Calculated properties

HSE06 hybrid DFT predicts that FrNiH (Cmcm) (on the lattice of FrPdH) (remark: doubtful) has a theoretical lowest direct band-gap energy E_dir of 0.771 eV.
HSE06 hybrid DFT predicts that ClILi2 (#122) (+3% biaxial strain in the (001) plane) has a theoretical lowest direct band-gap energy E_dir of 5.428 eV.
r2SCAN+D3(BJ) gives AgPS (#62) (at 3 GPa) a theoretical lowest direct band-gap energy E_dir of 0.481 eV.
DD-RSH-CAM+SOC gives SrNiTeO6 (P312) (+3.6% biaxial strain in the (0001) plane) a theoretical lowest direct band-gap energy E_dir of 4.320 eV.
DFT (PBEsol) predicts that Ca2MoO5 (C2) has a theoretical lowest direct band-gap energy E_dir of 3.070 eV.
M06-SX gives Pb3Sc4O9 (R-3) (on the lattice of Ba3Sc4O9) a theoretical lowest direct band-gap energy E_dir of 3.681 eV.
evGW0@r2SCAN predicts that platinum disulphide (#166) (-2.4% biaxial strain in the (0001) plane) has a theoretical lowest direct band-gap energy E_dir of 1.793 eV.
GLLB-SC gives AlInSb2 (#115) a theoretical lowest direct band-gap energy E_dir of 1.092 eV.
TASK predicts that NbN (I41md) (+2.4% biaxial strain in the (001) plane, other dimensions held) has a theoretical lowest direct band-gap energy E_dir of 0.812 eV.
r2SCAN meta-GGA predicts that Cd2Pb2SeTe3 (#156) has a theoretical lowest direct band-gap energy E_dir of 1.739 eV.
r2SCAN meta-GGA predicts that Br6GaLuRb2 (#148) has a theoretical lowest direct band-gap energy E_dir of 3.686 eV.
HSE06 hybrid DFT gives Co3Cs2KSe6 (#12) (-2.4% biaxial strain in the (100) plane) a theoretical lowest direct band-gap energy E_dir of 1.692 eV, a total energy per atom referenced to zero strain of 8.467 meV atom⁻¹ and an average in-plane normal stress (+ tensile, − compressive) of -2.550 GPa.
N12-SX gives wurtzite aluminium antimonide a theoretical lowest direct band-gap energy E_dir of 1.715 eV. When AlSb (zincblende, F-43m) is measured, the smallest direct gap is 2.22 eV (298 K, electroreflectance).
HSE06 hybrid DFT gives Hf3O8Si (#215) (on the lattice of Hf3GeO8) a theoretical lowest direct band-gap energy E_dir of 5.957 eV.
DFT (PBEsol) gives CsLi2Sb (#166) a theoretical lowest direct band-gap energy E_dir of 0.608 eV.
r2SCANh predicts that Ga3InN4 (#25) has a theoretical lowest direct band-gap energy E_dir of 1.942 eV. In experiments on Ga3InN4 (alloy, P63mc), the band gap is 2.55 eV (film, 105 nm, 295 K, optical transmission).